Computed values

## monoclinic InGaAl4N6 [#8]
mBJ results
computed bandgap energy: 3.3 eV

## Ba$_2$PbGe [C2]
DFT-HSE06 results
computed bandgap energy: 0.0 eV

## Ti$_5$Fe [P4/mmm]
HSE12s results
computed bandgap energy: 0.0 eV

## CuGaC$_4$P$_2$N$_2$ [Cmm2]
DFT-HSE06 results
computed bandgap energy: 4.1 eV

## Sn$_2$PbSi$_5$ [P$\bar{4}$2m]
DFT-HSE06 results
computed bandgap energy: 0.5 eV

## RbMgBiBr6 [P312]
DFT-HSE06 results
computed bandgap energy: 4.3 eV

## NaGa$_4$ [I4/mmm]
DFT-r2SCAN results
computed bandgap energy: 0.0 eV

## CsNa$_2$Bi [Pmmn]
HSE12s results
computed bandgap energy: 0.4 eV

## Hf$_4$Al$_2$CF [P$\bar{3}$m1]
HISS+SOC results
computed bandgap energy: 0.0 eV

## SrHSCl [P6$_3$mc]
DFT-r2SCAN results
remark: doubtful: it relaxed to a cell whose proportions differ from the given one's by over 8%
computed bandgap energy: 4.5 eV

## InVO$_2$ [R$\bar{3}$m], +4.5% shear deformation between [0001] and [1$\bar{1}$00]
HSE03 results
computed bandgap energy: 0.0 eV

## In$_4$P$_2$AsSb [P3m1], (0001) in-plane biaxial strain of -3%
MS2 results
computed bandgap energy: 0.0 eV

## GeO$_2$ [I4$_1$/amd]
DFT-HSE06 results
computed bandgap energy: 4.4 eV
expt.: GeO2 (rutile, P42/mnm): band gap 4.68 eV (10 K, optical absorption)

## Cs2SbO3F [I4mm]
PBEsol+D3 results
computed bandgap energy: 0.3 eV

## AgIn$_2$PSe$_2$ [I$\bar{4}$m2]
DFT-HSE06 results
computed bandgap energy: 0.9 eV

## La2IrNi2 [Immm]
vdW-DF-C09 results
computed bandgap energy: 0.0 eV

## 2H delafossite YCuO$_2$
DFT-r2SCAN results
computed bandgap energy: 3.0 eV
expt.: YCuO2 (phase not stated): optical gap 3.5 eV

## PtB2 [Pmmn]
DFT (LDA) results
computed bandgap energy: 0.0 eV

## SnGe$_2$C [Pmm2]
optPBE-vdW results
computed bandgap energy: 0.0 eV

## TaCu$_3$ [Pm$\bar{3}$m]
DFT-HSE06 results
computed bandgap energy: 0.0 eV

## SiO$_2$ [P1]
DFT-HSE06 results
computed bandgap energy: 7.6 eV
expt.: SiO2 (phase not stated): band gap 8.6 eV

## Ca$_2$Fe$_4$B$_4$ON [Cmmm]
PBEsol+DMFT results
computed bandgap energy: 0.0 eV

## SrNiSeO$_6$ [P312], P = 2 GPa
SG4 results
computed bandgap energy: 1.2 eV

## LiNbO3-type ZnTiO$_3$ [R3c]
DFT-HSE06 results
computed bandgap energy: 4.6 eV
expt.: ZnTiO3 (R-3): band gap 3.06 eV

## MgCd5S6 [Cm]
DFT-HSE06 results
computed bandgap energy: 2.4 eV

## ZrTi$_3$Pd$_2$ [Amm2]
TM results
computed bandgap energy: 0.0 eV

## Pb$_5$Ge$_3$Si$_2$ [R3m]
DFT-HSE06 results
computed bandgap energy: 0.0 eV

## NiZnGa [Pmmm]
PBEsol+DMFT results
computed bandgap energy: 0.0 eV

## RbHS [Cmcm], (001) in-plane biaxial strain of -2%
DFT-HSE06 results
computed bandgap energy: 4.2 eV

## In$_4$AlP$_5$ [I$\bar{4}$m2]
GAM results
computed bandgap energy: 1.4 eV
expt.: Al0.2In0.8P (P63mc): band gap 1.8 eV (nanostructure, 300 K, broad cathodoluminescence peak assigned to the shell)

## Pb2AlNbO6 [P4/mmm]
DFT-HSE06 results
computed bandgap energy: 1.8 eV

## InGaSe2 [P3m1], at 2 GPa
DD-PBE0 results
computed bandgap energy: 1.2 eV